{"formula": "rhombohedral CrTiCN", "sg": "No. 160", "case": "(0001)-plane biaxial strain: +1%", "xc": "WC", "remark": "not the ground state", "net magnetic moment μ [μB per atom]": 0.4}
{"formula": "trigonal NaBiTeSe", "sg": "No. 156", "case": "ordered P3m1 structure with 67% unlike-atom pairs", "xc": "r2SCAN meta-GGA", "remark": "doubtful: it includes the strain energy of another functional's geometry", "energy measured from that of the P3m1 ordering with an unlike-pair fraction of 33% [meV/atom]": -18.60}
{"formula": "cubic calcium hexaboride", "sg": "No. 221", "xc": "MACE-MPA-0 (machine-learned potential)", "v_L (polycrystal) [km/s]": 9.513, "isotropic aggregate V_S [km/s]": 4.779, "Debye temperature (elastic) [K]": 739.2, "expt.": "Debye temperature 1085 K"}
{"formula": "orthorhombic CdZnSeTe", "sg": "No. 25", "xc": "PBE+D3(BJ)", "unit cell dimension a [angstrom]": 4.391, "b lattice parameter [angstrom]": 4.436, "lattice constant c [angstrom]": 5.238, "crystallographic density D_x [g/cc]": 6.255, "mean nearest-neighbour distance [angstrom]": 2.691}
{"formula": "Ga2SeS", "sg": "P-6m2", "case": "-3.6% biaxial strain in the (0001) plane", "xc": "r²SCAN+rVV10", "calculated direct gap E_g,dir [eV]": 2.618}
{"formula": "Ge2Sb2SeTe4", "sg": "Cm", "xc": "MACE-MPA-0 (machine-learned potential)", "average volume per atom [Å³/atom]": 32}
{"formula": "rhombohedral Li2TaNbO6", "sg": "No. 148", "case": "(0001)-plane biaxial strain: +2.4%", "xc": "MACE-MPA-0 (machine-learned potential)", "strain energy E_s [meV/atom]": 9.384, "average of the two in-plane principal stresses (tension taken as positive) [GPa]": 5.465}
{"formula": "BaSrHf2O6", "sg": "I-42m", "xc": "PET-OMAD-S (machine-learned potential)", "average volume per atom [Å³/atom]": 14}
{"formula": "AuSn8Sb", "sg": "C222", "case": "at 4 GPa", "xc": "MACE-MPA-0 (machine-learned potential)", "average volume per atom [Å³/atom]": 26}
{"formula": "MgZn2O3", "sg": "Cmc21", "xc": "HSE06@PBE", "calculated direct gap E_g,dir [eV]": 3.081, "expt.": "MgZn2O3 (alloy, P63mc): band gap 3.99 eV (film, optical transmission)"}
{"formula": "marcasite-type osmium diphosphide", "case": "uniaxial strain ε = +2% along [100]", "xc": "r2SCAN meta-GGA", "remark": "doubtful", "static ε_r": 28}
{"formula": "TiSnS3Se", "case": "sheet, +3% biaxial strain in its plane", "xc": "DFT-LDA", "density of states within about 0.2 eV of the Fermi energy [states/eV per atom]": 0.198, "strain energy E_s [meV/atom]": 15.09, "mean normal membrane stress (tension positive) [N/m]": 2.174}
{"formula": "demicheleite-(I) (bismuth sulfoiodide)", "sg": "No. 62", "case": "uniaxial strain ε = -4.5% along [100]", "xc": "r²SCAN+rVV10", "harmonic average of the effective mass of holes over crystal directions [m_0]": 1.611, "strain energy E_s [meV/atom]": 6.804, "axial stress under uniaxial loading (tensile positive) [GPa]": -1.506}
{"formula": "orthorhombic TaV3O8", "sg": "No. 65", "xc": "PET-OMat-S (machine-learned potential)", "K_0 [GPa]": 221}
{"formula": "orthorhombic Hf2Cr3B6", "sg": "No. 65", "xc": "DFT (PBE)", "highest spin magnetic moment among all atomic sites [Bohr magnetons]": 0.000}
{"formula": "rhombohedral MgCdZn2O4", "sg": "No. 160", "case": "(0001)-plane biaxial strain: +1.5%", "xc": "DFT (PBE)", "harmonic average of the effective mass of holes over crystal directions [m_0]": 0.569, "strain energy E_s [meV/atom]": 3.330, "average of the two in-plane principal stresses (tension taken as positive) [GPa]": 2.776}
{"formula": "cubic AlB3As4", "sg": "No. 215", "case": "(001) in-plane biaxial strain of -4.5%, no out-of-plane cell relaxation", "xc": "RPBE+D3", "harmonic average of the effective mass of holes over crystal directions [m_0]": 0.239, "strain energy E_s [meV/atom]": 58.02, "average of the two in-plane principal stresses (tension taken as positive) [GPa]": -14.00}
{"formula": "rhombohedral Ge5SnN8", "sg": "No. 166", "xc": "SevenNet-l3i5+D3(BJ) (machine-learned potential)", "remark": "without LO-TO splitting", "top zone-centre optical mode [1/cm]": 763}
{"formula": "orthorhombic Sc2PbS4", "sg": "No. 62", "case": "+3% uniaxial deformation along [001], cell otherwise fixed", "xc": "DFT (PBE)", "calculated direct gap E_g,dir [eV]": 1.883}
{"formula": "orthorhombic InGa3N3As", "sg": "No. 38", "xc": "GFN1-xTB (tight binding)", "average volume per atom [Å³/atom]": 16}
{"formula": "trigonal AlGaN2", "sg": "No. 156", "case": "(11-20)-plane biaxial strain: -1%", "xc": "r2SCAN meta-GGA", "remark": "without LO-TO splitting", "top zone-centre optical mode [1/cm]": 735}
{"formula": "Cd2InC", "sg": "Cmcm", "xc": "DFT (PBE)", "min. optical phonon freq. at Γ (imag. as negative) [1/cm]": -42.87}
{"formula": "rhombohedral GeSi4C5", "sg": "No. 160", "xc": "r²SCAN+rVV10", "density of states within about 0.2 eV of the Fermi energy [states/eV per atom]": 0.156}
{"formula": "cubic perovskite strontium stannate", "case": "uniaxial strain ε = -2% along [111]", "xc": "DFT-LDA", "harmonic average of the effective mass of holes over crystal directions [m_0]": 1.013}